ordered Ga0.8Al0.2N (R3m, #160) (+3.38% shear deformation between [1-100] and [0001]) was studied in PBE+D3, where its calculated electronic band gap equals 2.03 eV. Measurements on Ga0.8Al0.2N (alloy, P63mc) find a band gap of 3.81 eV (film, photoluminescence peak).

NiRu (P4/mmm, #123) was studied in RPBE, where its density of states within about 0.2 eV of the Fermi energy equals 1.433 states/eV per atom and its ⟨vF⟩ equals 3.547 10⁵ m/s.

Co9Pd5 (P3m1, #156) was studied in DFT (PBE), where its density of states within about 0.4 eV of the Fermi energy equals 1.031 states/eV per atom, its DOS spin polarization near EF equals -64.71 % and its maximum site-projected spin moment equals 1.967 Bohr magnetons.

Within DFT (r2SCAN), Al4N3P (P3m1, #156) (remark: doubtful) is found to have a density of states within about 0.4 eV of the Fermi energy of 0.342 states/eV per atom.